Calculated properties

With PET-MAD-S 1.6 (machine-learned potential), we obtain for Y2NbVO8 (space group I-4) an arithmetic mean of the Voigt and Reuss shear moduli of 45.97 GPa, an isotropic Young's modulus in the Voigt–Reuss–Hill (VRH) scheme of 124.5 GPa, a Γ-point frequency of the computational cell's topmost phonon branch of 793.0 1/cm, a VRH Poisson's ratio of 0.354, a longitudinal sound velocity v$_l$ (polycrystalline) of 6.316 km s⁻¹ and a speed of sound (shear waves, polycrystal) of 3.000 km s⁻¹.
Calculations on GdTlS$_2$ (space group R-3m) with B1WC yield a magnetic moment per atom of 1.8 μB/atom.
Calculations on MgCdHgMnO$_4$ (space group Cm) (on the lattice of MgCdHgZnO4) with PBEsol+DMFT yield a long-time d-shell moment in the paramagnet (maximum over sites) of 4.750 μ_B and a maximum equal-time d-shell moment of 4.775 μ_B.
With SevenNet-l3i5 (machine-learned potential), we obtain for Nb$_4$CN$_3$ (space group Amm2) an E$_f$ of -0.9 eV atom⁻¹.
With HSE06, we obtain for Ni$_2$AgZn (space group Fm-3m) (at 16 GPa) a N(E) within ~0.2 eV of E$_F$ of 0.154 states/eV per atom.
With PBEsol+SOC, we obtain for Ta$_4$TiC$_2$N$_3$ (space group P3m1) a magnetic moment per atom of 0.1 μB/atom.
Calculations on ZrSc$_2$Fe$_3$Pt$_6$ (space group C2/m) with LDA (remark: doubtful: it includes the strain energy of another functional's geometry) yield an energy relative to the composition-weighted average of ScFePt$_2$ and ZrFePt$_2$ in their P4/mmm forms of -4.289 meV per atom.
In experiments on Ca2CuO3 (Immm), the volume is 12.56 Å³/atom (diffraction). Calculations on Ca2CuO3 (space group Immm) with r2SCAN yield a volume of 12 Å^3/atom.
With SevenNet-0 (machine-learned potential), we obtain for Be$_2$Hg$_4$TeSe$_5$ (space group Cm) a volume of 26 Å^3/atom.
Calculations on Zr$_8$Pd (space group I4/mmm) with SG4 yield a N(E) within ~0.2 eV of E$_F$ of 1.410 states/eV per atom.
Calculations on WNb (space group Fd-3m) with rev-vdW-DF2 yield a volume of 17 Å^3/atom.
Calculations on Ba$_3$Cd$_3$SbAs$_2$H$_3$ (space group R3) with r2SCAN+SOC yield an E$_f$ of -0.8 eV atom⁻¹.